DFT results

PtSbS in P213; r2SCAN meta-GGA; a: 6.243 Å [measured: a = 6.174 Å (ullmannite-type cubic, 300 K, powder X-ray diffraction)]
In6 Sc1 Y1 in P4/mmm, Pb_In defect (next to 8 In and 4 Y), 1 of 24 replaced; r2SCAN meta-GGA; a: 4.563 Å; c: 9.153 Å; average distance from the impurity site to the 12 nearest atoms: 3.289 Å; change in average atomic volume: 0.712 %
TaCo2 in Fd-3m, Mn substituting for Ta, 12.5% Mn; DFT (PBEsol); a: 6.617 Å; average distance from the impurity site to the 16 nearest atoms: 2.746 Å; change in average atomic volume: -1.177 %
Au2 In1 Ir1 Sc4 in C2/m; r2SCAN meta-GGA; a: 8.297 Å; unit-cell parameter b: 4.790 Å; c: 8.282 Å; ρ_calc: 9.427 g/cc; average distance from each atom to its closest neighbor: 2.798 Å; average nearest-neighbor distance around Au (CN = 14): 3.145 Å